DFT results

Q: What does r²SCAN give for an isolated sheet of Mo₂SSe₃ (-0.8% equibiaxial in-plane strain)?
A: The average distance from each atom to its closest neighbor is 2.463 angstrom, the thickness d from the bottommost to the topmost atom is 3.382 angstrom, the shortest Se–neighbor distance in the first coordination shell is 2.520 angstrom and the maximum first-shell Se–neighbour separation r_max is 2.535 angstrom.

Task: estimate the revTPSS result for RuRh (#166) (-2.25% biaxial strain parallel to (11-20), zero out-of-plane strain).
Answer: mean magnitude of the group velocity on the Fermi surface 6.445 10⁵ m/s, E_strained − E_unstrained 37.78 meV per atom and mean in-plane normal stress in the tension-positive convention -20.50 GPa

Q: What does GGA-PBEsol give for Ba₄PdO₆ (#167) (+2.4% biaxial strain parallel to (10-10), zero out-of-plane strain)?
A: The calculated lowest direct bandgap is 1.263 eV.

Q: What does GGA-PBEsol give for VCrB₇C (#6)?
A: The a is 4.722 angstrom, the b lattice parameter is 2.820 angstrom, the lattice constant c is 5.455 angstrom, the D_calc is 4.358 g/cm³, the average distance from each atom to its closest neighbor is 1.789 angstrom and the β (conventional cell) is 90.60 °.

Q: What does r²SCAN give for Ba₃Si₆N₂O₁₂ (#147) ([1-100] axis strained by +2%, remaining dimensions unchanged)?
A: The average distance from each atom to its closest neighbor is 1.774 angstrom, the shortest Si–neighbor distance in the first coordination shell is 1.590 angstrom and the maximum first-shell Si–neighbour separation r_max is 1.747 angstrom.

Task: estimate the LDA result for alpha′-CoFe.
Answer: mean density of states in a window of roughly ±0.2 eV centred on EF 0.903 states/eV per atom, mean magnitude of the group velocity on the Fermi surface 3.351 10⁵ m/s, electron spin polarization in an energy window around EF -64.57 % and maximum local spin moment 2.705 Bohr magnetons
In the lab, it shows an ordered moment of 2.9 μB (for Fe).

Q: What does r²SCAN give for HfTiS₄ (#11)?
A: The calculated band gap is 0.88 eV.

Task: estimate the GGA-PBE result for GaP.
Answer: orientationally averaged electronic relative permittivity εr,∞ 10.62, n_avg (long-wavelength limit, mean over directions) 3.259 and ne − no 0.000
Experiment gives it an electronic permittivity of 9.11 (cubic) and a refractive index of 3.32.

Task: estimate the GGA-PBEsol result for SmNiFeIn₂ (#119).
Answer: mean density of states in a window of roughly ±0.2 eV centred on EF 2.457 states/eV per atom, electron spin polarization in an energy window around EF 65.05 % and maximum local spin moment 5.410 Bohr magnetons

Q: What does r2SCAN+rVV10 give for MgCdSn₂O₆ (#146) (+3% [0001] uniaxial strain)?
A: The calculated band gap is 2.36 eV.

Task: estimate the GGA-PBE result for HfWB₂ (#38).
Answer: calculated band gap 0.00 eV

Task: estimate the r2SCAN+D3(BJ)+SOC result for β-Sn₃N₄ (starting from the P63/m structure).
Answer: ΔHf 0.17 eV atom⁻¹

Task: estimate the PBE+D3(BJ) result for TiMo₃Se₄Te₄ (#156) (+2% biaxial strain parallel to (0001)).
Answer: out-of-plane strain normal to (0001) -1.068 %

Task: estimate the GGA-PBE result for bilayer Ruddlesden-Popper Sr₃Mo₂O₇.
Answer: V/N 13.7 Å^3/atom

Q: What does PET-OMAD-S (machine-learned potential) give for TaNbFe₄In₂ (#166) (+1.2% biaxial strain parallel to (0001))?
A: The E_strained − E_unstrained is 4.665 meV per atom and the mean in-plane normal stress in the tension-positive convention is 4.430 GPa.

Task: estimate the MACE-MPA-0 (machine-learned potential) result for Ti₂Nb₂MoC₅ (#166).
Answer: bulk modulus K 302 GPa

Task: estimate the LDA result for ScAlN₂ (#141).
Answer: V/N 9.6 Å^3/atom

Task: estimate the GGA-PBEsol result for InVO₄-V.
Answer: calculated band gap 1.64 eV

Task: estimate the PBE+D3 result for LiCuBr2 (P-4m2) (+1.5% biaxial strain in the (001) plane) (remark: doubtful: it relaxed to a cell whose proportions differ from the given one's by over 8%).
Answer: calculated band gap 1.31 eV

Task: estimate the PBE0@PBE result for NaLiC₂ (#15) (+1.5% biaxial strain parallel to (001)).
Answer: calculated band gap 5.50 eV

Task: estimate the PET-OMAD-S (machine-learned potential) result for TiSiC₂ (#186) (+3% biaxial strain parallel to (0001)).
Answer: E_strained − E_unstrained 18.36 meV per atom and mean in-plane normal stress in the tension-positive convention 7.530 GPa

Q: What does PET-OMat-S (machine-learned potential) give for SnSiO₄ (#216) (at p = 1.5 GPa)?
A: The V/N is 22.4 Å^3/atom.

Q: What does GGA-PBEsol give for ReO₃ (#182) (-1.5% biaxial strain parallel to (0001))?
A: The V/N is 11.1 Å^3/atom.
In experiments on unstrained ReO3 (Pm-3m), the volume is 13.02 Å³/atom (diffraction).

Q: What does r²SCAN give for SnS (#225) (keeping the PbS lattice)?
A: The average distance from each atom to its closest neighbor is 2.987 angstrom and the Sn-site bond length averaged over the 6 nearest neighbours is 2.987 angstrom.